Simulation summary

PBEsol predicts that HfF2 (space group I4/mmm) (remark: without LO-TO splitting) has an ω_max(Γ) of 473 cm⁻¹.

mBJ gives CdCSe3 (space group R-3c, rhombohedral) a calculated minimum vertical band gap of 1.419 eV.

PBE predicts that AlBNP (space group P3m1) has a volume of 12 Å3/atom.

PBEsol predicts that AlBN2 (space group R3m, rhombohedral) ((0001) in-plane biaxial strain of -0.8%) has an out-of-plane strain normal to (0001) of 0.240 %.

WC gives HfSiC2 (space group P-4m2) a calculated energy gap of 0.0 eV.

HSE06 predicts that wurtzite Si0.5Ge0.5 (space group P63mc, hexagonal) ((0001) in-plane biaxial strain of +1.2%) has a calculated minimum vertical band gap of 0.905 eV.

PBEsol predicts that MoVC (space group P3m1) (on the lattice of TaVC) has a density of states within about 0.2 eV of the Fermi energy of 0.518 states/eV per atom, a Fermi-surface average of vF of 4.353 10⁵ m/s, a Hill shear modulus of 128.3 GPa, a VRH Young's modulus of 312.1 GPa, a c11 of 420.4 GPa and a c12 of 72.59 GPa.

PBE gives TaW3 (space group P4/mmm, tetragonal) a density of states within about 0.2 eV of the Fermi energy of 0.364 states/eV per atom and a Fermi-surface average of vF of 7.715 10⁵ m/s.

PBEsol predicts that B1 lead monosulfide (at 3 GPa) (remark: without LO-TO splitting) has an ω_max(Γ) of 101 cm⁻¹. Experimentally, PbS (Fm-3m) at ambient pressure has a highest zone-centre phonon of 65.04 cm⁻¹ (300 K, zone-centre TO phonon).

PBEsol gives LiPtIn2 (space group Fm-3m, cubic) a volume of 17 Å3/atom.

PBE gives beta-brass (CuZn) (space group Pm-3m, cubic) ((111) in-plane biaxial strain of -2%) a calculated energy gap of 0.0 eV. As measured, unstrained CuZn (Pm-3m) has a band gap of 0 eV (metallic, no gap).

PBEsol predicts that NaInSe2 (space group R-3m, rhombohedral) has a c13 of 22.23 GPa, a c33 of 61.01 GPa, a c44 of 22.63 GPa, a Poisson's ratio (Hill) of 0.251, a polycrystalline longitudinal elastic wave velocity vl of 3.826 km/s and a transverse wave speed cT in a polycrystalline solid of 2.208 km/s.